First-principles data

## Fe₃Sn intermetallic [Pm3̄m], lattice parameters set to Fe₃Ga values
GGA-PBEsol results
remark: doubtful
elastic constant C12: 263.8 GPa

## fcc Ni, fcc (A1) input geometry
LDA results
elastic constant C12: 212.1 GPa
elastic constant C44: 156.8 GPa
largest spin moment on one atom: 0.652 μB
Poisson's ratio (Hill average): 0.308
longitudinal speed of sound in a polycrystal: 6.520 km/s
transverse speed of sound in a polycrystal: 3.432 km/s
lab value: C12 150 GPa (fcc, single crystal), C44 122 GPa (single crystal, 298 K, zero magnetic field), ordered moment 0.6 μB (fcc, for Ni, 0 K, neutron diffraction), Poisson's ratio 0.31 (polycrystal, 295 K), longitudinal speed of sound 5700 m/s, or 5.7 km/s (293 K), transverse speed of sound 2.96 km/s (293 K, isotropic solid)